LiGaTe2 [R3m] by PBE -> ΔE_f -0.55 eV/atom
HfZrSi2O8 [I-4m2], neutral Li interstitial, 36-atom cell, from the pure elements by WC (remark: doubtful: it includes the strain energy of another functional's geometry) -> formation energy E_f 1.38 eV
TiNb2MoN4 [P-6m2] by PET-MAD-S 1.6 (machine-learned potential) -> bulk modulus K 263 GPa
Hf2TiS6 [C2/m], sheet, 2 layers by HSE06 -> calculated minimum direct band gap 1.441 eV
AlPS₂Se₂ [P-4], neutral Al-on-P antisite, 24-atom simulation cell, with respect to the elemental phases by r2SCAN+rVV10 (remark: doubtful: it includes the strain energy of another functional's geometry) -> formation energy E_f 0.38 eV
Li₂VAlO₄ [Pmmn] by PBEsol -> ΔE_f -2.40 eV/atom
CdHgAsI [R3m], neutral I vacancy, 28-atom simulation cell, with respect to the elemental phases by WC (remark: doubtful: it includes the strain energy of another functional's geometry) -> formation energy E_f 2.20 eV
Au₃Bi(100) [Pmmn], 4.6 Å thick film by PBE (remark: doubtful) -> density of states within about 0.2 eV of the Fermi energy 0.310 states/eV per atom
Fe₇Co [Im-3m], substitutional Mn impurity at the Co site, site fraction 1/4 by PBEsol -> substitution energy 0.36 eV
Hf₂ZrS₆ [P-3m1], neutral Hf vacancy, 36-atom simulation cell, with respect to the elemental phases by PET-OMat-S (machine-learned potential) (remark: doubtful: it includes the strain energy of another functional's geometry) -> formation energy E_f 9.01 eV
WMoGe2Si2 [C2/m], (100) surface, 12.0 Å film by PBEsol -> surface energy γ 2.19 J/m2
TaWMo₂S₈ [P3m1], neutral Ta-on-Mo antisite (site 1 of 2), 36-atom host supercell by rev-vdW-DF2 -> density of states within about 0.4 eV of the Fermi energy 0.292 states/eV per atom
C54 titanium disilicide(010), 6.2 Å thick film by MACE-MPA-0 (machine-learned potential) -> surface energy γ 1.98 J/m2
delta′-dititanium nitride, neutral O interstitial defect, 30-atom host supercell by PBE -> density of states within about 0.4 eV of the Fermi energy 0.479 states/eV per atom
Mg₆As₂BiSb [Fmm2], neutral As vacancy, 30-atom simulation cell, with respect to the elemental phases by PBE -> formation energy E_f 3.12 eV
Zr₂CN [R-3m] by PBE -> density of states within about 0.4 eV of the Fermi energy 0.249 states/eV per atom
demicheleite-(Cl) (bismuth sulfide chloride), neutral S-on-Cl antisite, 24-atom host supercell by PBE0 (remark: doubtful) -> calculated largest E_g near the Fermi energy 1.823 eV; vs lab value: undoped BiSCl (SbSI type, Pnma): band gap = 1.89 eV
CrSiTe3 [R-3] by LDA -> largest single-site spin moment (m_max) 3.562 μB; vs lab value: ordered moment = 2.8 μB (rhombohedral van der Waals layered, single crystal, for Cr, 2 K, isothermal magnetization)
LiFeSSe(11-20) [P3m1], 3.5 Å thick film by PET-OMat-S (machine-learned potential) -> surface energy γ 0.06 J/m2
HgZnSSe(11-20) [P3m1], 4.0 Å thick film by PBEsol -> calculated electronic band gap 2.13 eV
TlGaSSe [P3m1], two-dimensional structure, layer count 2 by HSE06@PBE (remark: doubtful) -> IP 5.29 eV
GeSiP₂ [Cm] by PET-MAD-S 1.6 (machine-learned potential) -> isotropic shear modulus μ (Hill approximation) 58.44 GPa, VRH Young's modulus 143.9 GPa
CoFe [P3m1] by r2SCAN -> density of states within about 0.4 eV of the Fermi energy 0.736 states/eV per atom, spin polarization around the Fermi energy -65.29 %, largest single-site spin moment (m_max) 2.714 μB; vs lab value: CoFe (Pm-3m): ordered moment = 2.8 μB (for Fe, ordered alloy, approximate, neutron diffraction and magnetization)
β-TaNO(010) [P2₁/c], 5.1 Å thick film by WC -> IP 3.34 eV